Computed values

(103)-oriented CoNiGa₂ surface (No. 123) | r2SCAN | work function: 4.5 eV
Fe8Ir (R-3) | r2SCAN | width of the hyperbolic range of photon energy: 0.00 eV | chroma C*: 5 | lightness L*: 79 | redness a*: 1 | yellowness b*: 5 | least plasma energy over polarisations: 4.67 eV
Cu₂HgGeTe₄ (No. 82), temperature: 300 | Boltzmann equation in r2SCAN+rVV10 | mean width of the phonons, as a share of their frequency, at 300 K by the Boltzmann equation in r2SCAN: 2.53 % | share of the lattice thermal conductivity that is tunnelling between modes at 300 K by the Boltzmann equation in r2SCAN: 3.67 %
Sr7In3N2 (Cmmm), (001) surface | r2SCAN | surface energy: 0.6 J/m²
Te₂SeO₇ (No. 31) | HSE06 | theoretical least direct gap: 4.70 eV
La₂CuAu₂ (No. 12) | r2SCAN | density: 9.88 g/cm³ | energy above competing phases: 29 meV/atom | cohesive energy: 4.41 eV/atom | states at Fermi level: 0.76 per eV per atom
CuInVO₅ (No. 14) | r2SCAN+U | density: 5.17 g/cm³ | energy above competing phases: 1 meV/atom
Mo2TeSe3 (P3m1) | HSE06+D3 | theoretical band gap: 0.9 eV [observed: Mo2TeSe3 (alloy, P63/mmc): optical gap 1.42 eV (1 layer, photoluminescence peak)]
ScInTe₃ (No. 160), temperature: 300, mass of: Sc, mass: 114.8 | Boltzmann equation in PET-MAD, on a structure that the potential relaxed and DFT didn't, with Sc's mass set to 114.8 | mean lattice thermal conductivity at 300 K by the Boltzmann equation in a learned potential, with one element's mass changed: 3.45 W/(m K) | lattice thermal conductivity in its best direction at 300 K by the Boltzmann equation in a learned potential, with one element's mass changed: 4.64 W/(m K) | lattice thermal conductivity in its worst direction at 300 K by the Boltzmann equation in a learned potential, with one element's mass changed: 1.08 W/(m K) | ratio of the best direction's lattice thermal conductivity to the worst's at 300 K by the Boltzmann equation in a learned potential, with one element's mass changed: 4.30 | mean lattice thermal conductivity with one isotope of each element at 300 K by the Boltzmann equation in a learned potential, with one element's mass changed: 3.48 W/(m K) | mean width of the phonons, as a share of their frequency, at 300 K by the Boltzmann equation in a learned potential, with one element's mass changed: 1.39 %
Zr₂TaC₃ (No. 139) | phonons alone in r2SCAN, at 300 K | mean free path of electrons at 300 K in r2SCAN: 7.7 nm
InSbSe4 (P2/m) | optB86b-vdW | density: 6.14 g/cm³ | energy above competing phases: 82 meV/atom | states at Fermi level: 0.58 per eV per atom
ZrSnO₄ (No. 13) | PBEsol | net moment: 0.0 μB per atom
La3Ga5ZrO14 (P321) | r2SCAN | electronic permittivity: 3.86 | lowest optical vibration at Γ: 29 cm⁻¹ | highest vibration at Γ, with the longitudinal shift: 752 cm⁻¹ | mean frequency of the polar vibrations: 39 cm⁻¹
Cu₂InGaO₄ (No. 164) | derived from AMSET without the carriers' screening of phonons (r2SCAN's bands fitted to HSE06's, with spin-orbit coupling), and from the phonons' Boltzmann equation (r2SCAN) | peak figure of merit with holes at 600 K for the lattice scaled from 300 K: 0.123
Fe₂CoAl₂B₂ (No. 65) | r2SCAN | energy of formation: -0.4 eV per atom
CdAlSbTe (R3m), (10-14) surface | r2SCAN | surface energy: 0.6 J/m²
Ba₂ZnAs₂ (No. 72) | r2SCAN+rVV10 | density: 5.39 g/cm³ | energy above competing phases: -57 meV/atom | cohesive energy: 3.62 eV/atom
Y₂CrO₆ (No. 121) | r2SCAN, of the electrons alone, at long wavelengths | birefringence: 0.025 | refractive index: 2.013
Ba₅SiI₄ (No. 87) | r2SCAN | root-mean-square Fermi velocity: 5.30 10⁵ m/s | plasma frequency along a: 2.54 eV | plasma frequency along b: 2.54 eV | plasma frequency along c: 3.13 eV
Gd₂AsO₅ (No. 2), temperature: 300 | HSE06 | share of the heat-carrying phonons' scattering that is by four-phonon collisions at 300 K by the Boltzmann equation in HSE06: 7.0 % | free path beyond which half of the heat is carried at 300 K by the Boltzmann equation in HSE06: 17.2 nm
NiPdSn₂ (No. 26) | r2SCAN | density: 9.21 g/cm³ | energy above competing phases: 42 meV/atom | cohesive energy: 4.13 eV/atom | states at Fermi level: 0.29 per eV per atom
TlHgO (No. 12) | HSE06 | volume: 26 Å³ per atom
Li3YIn4 (Fmm2), spin-orbit: if heavy | r2SCAN with the coupling to phonons | Sommerfeld coefficient γ in r2SCAN, with any correction for spin-orbit coupling: 11.54 mJ/(mol K²)
BaCaTi₂O₆ (No. 25) | r2SCAN | volume: 12 Å³ per atom